Measurements on Ba2MgWO6 (Fm-3m) find a volume of 13.35 Å³/atom (diffraction). According to MACE-MPA-0 (machine-learned potential), double perovskite Ba2MgWO6 [Fm-3m] has a volume of 13.9 Å³/atom.